First-principles data

We ran DFT (LDA) on B4P2AsSb (Pmm2, #25) (-1% uniaxial strain along [001]) and found that its V/N is 13.1 Å^3/atom.
We ran PET-OMAD-S (machine-learned potential) on AlCu (Pm-3m) (at 2 GPa) and found that its V/N is 12.7 Å^3/atom. Measurements on AlCu (C2/m) at ambient pressure find a volume of 14.03 Å³/atom (diffraction).
We ran DFT-PBE on MgMnO2 (Cm) and found that its V/N is 12.6 Å^3/atom.
When MnTiSr2O6 (P4/mmm, #123) is calculated with PET-OMat-S (machine-learned potential) (remark: not the ground state), the V/N is 12.0 Å^3/atom.
When NbSbBr (P3m1) (+0.5% biaxial strain in the (0001) plane) is calculated with PBE+D3(BJ), the V/N is 23.2 Å^3/atom.
When Ga2Tl2Se3Te (P3m1, #156) is calculated with PBE+D3(BJ), the V/N is 28.6 Å^3/atom.
We ran DFT-PBE on Pb2FeNbO6 (P4/mmm) and found that its V/N is 13.0 Å^3/atom.
We ran GFN1-xTB (tight binding) on hexagonal close-packed Ru (-3.6% biaxial strain in the (11-20) plane) and found that its V/N is 13.4 Å^3/atom. In the lab, unstrained Ru (P63/mmc) shows a volume of 13.57 Å³/atom (diffraction).
When Y2LiNaS4 (P1, #1) (Cm order) is calculated with DFT-r2SCAN, the V/N is 21.4 Å^3/atom.
We ran PET-OMAD-S (machine-learned potential) on SiSn (Cm, #8) (-2% biaxial strain in the (100) plane) and found that its V/N is 26.0 Å^3/atom.
We ran EAM (force field) on hcp Ag (P63/mmc) (+3% biaxial strain in the (0001) plane) and found that its V/N is 17.7 Å^3/atom. Measurements on unstrained Ag (P63/mmc) find a volume of 17.81 Å³/atom (diffraction).
We ran DFT-PBE on GaInAsSb (Pmm2, #25) (+1.6% biaxial strain in the (100) plane) and found that its V/N is 30.8 Å^3/atom.
When TiScO3 (R-3c, #167) is calculated with DFT-PBE, the V/N is 11.1 Å^3/atom.
We ran DFT-PBEsol on Ba2TiPbO6 (P4/mmm) and found that its V/N is 14.2 Å^3/atom.
We ran DFT-PBEsol on ZnCdTe2 (R3m, #160) (at 0.5 GPa) and found that its V/N is 30.5 Å^3/atom.
When TiHfLaKO6 (Pmm2, #25) (+1.2% biaxial strain in the (100) plane) is calculated with DFT-PBEsol, the V/N is 13.0 Å^3/atom.
We ran DFT-PBE on Zn5CdS5Te (P3m1, #156) and found that its V/N is 22.4 Å^3/atom.
We ran SevenNet-0 (machine-learned potential) on YVCoCu (Amm2) and found that its V/N is 17.2 Å^3/atom.
When B6N5P (P-6m2) (at 8 GPa) is calculated with rev-vdW-DF2, the V/N is 8.9 Å^3/atom.
When chalcopyrite InCuSe2 (I-42d, #122) (at 2 GPa) is calculated with DFT-r2SCAN, the V/N is 23.8 Å^3/atom. When InCuSe2 (I-42d) at ambient pressure is measured, the volume is 24.26 Å³/atom (diffraction).
We ran MACE-MPA-0 (machine-learned potential) on Ta5Zr2C7 (C2/m, #12) (-0.8% uniaxial strain along [001]) and found that its V/N is 11.6 Å^3/atom.
We ran PET-MAD-S 1.6 (machine-learned potential) on VN (P63mc, #186) and found that its V/N is 10.7 Å^3/atom. Experiment gives VN (Fm-3m) a volume of 8.77 Å³/atom (diffraction).
When GeTa4C4Sn (P3m1, #156) is calculated with MACE-MPA-0 (machine-learned potential), the V/N is 15.6 Å^3/atom.
When Al3Cu3Ni2 (P4mm, #99) (at 5 GPa) is calculated with DFT-PBEsol, the V/N is 11.9 Å^3/atom.
We ran DFT-PBE on BAlP2 (P-4m2, #115) and found that its V/N is 16.1 Å^3/atom.
When palladinite (PdO) is calculated with MACE-MPA-0 (machine-learned potential), the V/N is 13.0 Å^3/atom. When it is measured, the volume is 12.23 Å³/atom (diffraction).
We ran DFT-PBEsol on Sn2Ag3Li3 (Pmm2, #25) (-1% biaxial strain in the (001) plane) and found that its V/N is 17.2 Å^3/atom.
We ran DFT-PBE on FeVTa (Amm2, #38) and found that its V/N is 14.0 Å^3/atom.
When Al2PAs (R3m) (-1% biaxial strain in the (0001) plane) is calculated with r2SCAN+D3(BJ), the V/N is 21.1 Å^3/atom.
When TaAlBa2O6 (P4/mmm, #123) is calculated with DFT-PBEsol, the V/N is 12.8 Å^3/atom.
We ran MACE-MPA-0 (machine-learned potential) on β-Li3Sb (+1.2% biaxial strain in the (111) plane) and found that its V/N is 18.1 Å^3/atom. Experimentally, unstrained Li3Sb (Fm-3m) has a volume of 17.75 Å³/atom (diffraction).
When GaScY6N8 (C2/m, #12) (+0.5% uniaxial strain along [001]) is calculated with PET-OMat-S+D3(BJ) (machine-learned potential), the V/N is 13.5 Å^3/atom.